Crystal  Space group  Case  experiment  Method  Remark  IP [eV]
triclinic WLiNa3O5(110) surface  P-1  8.7-Å-thick slab  -  PBEsol  -  4.99
trigonal BiLa3Se2(10-10) surface  P-3m1  7.6-Å-thick slab  -  HSE06  -  3.05
orthorhombic strontium tungstate(110) surface  Cmc21  11.2-Å-thick slab  -  optB88-vdW  doubtful: the cells may differ in a second way, such as a distortion that only some of them made, so their differences needn't come from the stated change  6.35
tetragonal ordered In0.6Al0.4As0.2Sb0.8(100) surface  I-4m2  8.9-Å-thick slab  -  HSE06  -  4.94
trigonal CuLaMgP2(11-20) surface  P3m1  4.1-Å-thick slab  -  PBEsol  -  3.74
Sc3MoN4  P2/c  (010) surface, 12.4 Å film  -  r2SCAN+SOC  -  2.04
rhombohedral Cd3BeS2Te2(11-20) surface  R3m  10.5-Å-thick slab  -  HSE06  -  5.90
Zr2S3Se  Pmn21  sheet, 4 layers  ZrS1.5Se0.5 (alloy, P-3m1): ionisation energy 6.74 eV ((001) face, photoemission threshold)  HSE06+D3  doubtful  6.71